r2SCAN+rVV10 run on K₃Au₅In (101) (Imma, no. 74), another cut finished: surface energy = 0.60 J/m^2
r2SCAN run on AlAsO4 (Pnma) finished: E_form = -2.15 eV per atom [observed: AlAsO4 (P3121): formation enthalpy = -2.4721 eV/atom (298.15 K)]
r2SCAN run on CsCl-type ScCu (110) finished: electron work function = 3.60 eV
r2SCAN run on Ti2Ta3AlC4 (P-6m2) finished: E_form = -0.78 eV per atom
r2SCAN+rVV10 run on BaAg₄S₃ (R3̄c, no. 167) finished: ρ = 5.67 g/cm^3, decomposition energy (negative if stable) = 65 meV per atom, cohesive energy (E_coh) = 3.67 eV per atom
r2SCAN+rVV10 run on demicheleite-(Cl) (BiSCl) (Pnma) finished: E_form = -0.82 eV per atom [observed: formation enthalpy = -207.5 kJ/mol (powder, 298 K, decomposition pressure measurements)]
Our DFT code (PBEsol) run on AlN: AlN with 1 Ge added, and 1 Al and 2 N removed, in charge state −1, structure 4ad552 finished: energy relative to the starting structure = -0.71 eV
r2SCAN run on BaCaTi2O6 (R3m) finished: magnetic moment per atom = 0.00 μB per atom
r2SCAN run on Cs₄GeO₄ (P1̄, no. 2) finished: ρ = 5.05 g/cm^3, decomposition energy (negative if stable) = -41 meV per atom, cohesive energy (E_coh) = 3.75 eV per atom
r2SCAN+rVV10 run on RbCu₂Si (Cmmm, no. 65) finished: E_form = -0.02 eV per atom
VASP (PBEsol with hybrid band edges) run on 4H polytype of SiC containing 10^19.3 Al dopant atoms/cm³ after growth at 1350 °C in a 10^−1 bar hydrogen ambient with anion share 0.6 (remark: hydrogen from H2 or its compound with the anion, whichever gives it the lower chemical potential) finished: log₁₀ of the hole density in cm⁻³ = 16.59, acceptor ionization energy = 0.354 eV, common logarithm of the compensating charge per cubic centimetre = 17.16, supersaturation Δμ = 0.266 eV
HSE06 run on ordered CsI₀.₅Br₀.₅ (Pmma, no. 51), Ba replacing Cs finished: HSE06 defect acceptor level above the VBM = 4.90 eV
PBE run on LaCu₅ (Cmcm, no. 63) finished: magnetic moment per atom = 0.00 μB per atom
RPBE adsorption energies and vibrations in a desorption rate by detailed balance run on layer of Pt₃Au on the (0001) face of ruthenium (strain +1.5%, temperature 120 °C) finished: desorption T = 255 K
PBE run on CaPd₂In (Fm3̄m, no. 225) finished: ρ = 7.79 g/cm^3, decomposition energy (negative if stable) = 9 meV per atom, cohesive energy (E_coh) = 3.56 eV per atom, electronic DOS g(E_F) = 0.50 per eV per atom
r2SCAN run on K₄Mo₃O₁₀(OH)₂ (P1, no. 1) finished: ρ = 3.03 g/cm^3, decomposition energy (negative if stable) = 46 meV per atom, cohesive energy (E_coh) = 4.85 eV per atom
r2SCAN run on LaPdGe₂ (Cmcm, no. 63) finished: atomic volume = 21.2 Å^3/atom
r2SCAN+rVV10 run on Pb₂InI₅ (I4/mcm, no. 140) finished: atomic volume = 37.0 Å^3/atom
r2SCAN run on tantalum diphosphide (TaP₂) (C2/m, no. 12) finished: magnetic moment per atom = 0.00 μB per atom
r2SCAN run on LiBiO3 (R3c), neutral O vacancy finished: vacancy-induced Δμ_tot = 0.00 Bohr magnetons
r2SCAN run on tetragonal lithium metaborate finished: ρ = 2.89 g/cm^3, decomposition energy (negative if stable) = -17 meV per atom, cohesive energy (E_coh) = 5.89 eV per atom [observed: LiBO2 (P21/c): density = 2.18 g/cm³]
r2SCAN run on Ca2SmMg4Ge4 (Immm), (121) surface finished: surface energy = 0.73 J/m^2
r2SCAN+rVV10 run on silicon dioxide (SiO₂) (P3₁21, no. 152) finished: atomic volume = 12.3 Å^3/atom [observed: volume = 13.03 Å³/atom (diffraction)]
r2SCAN+rVV10 run on Ba₃S₄I₂ (C2/c, no. 15) finished: atomic volume = 33.0 Å^3/atom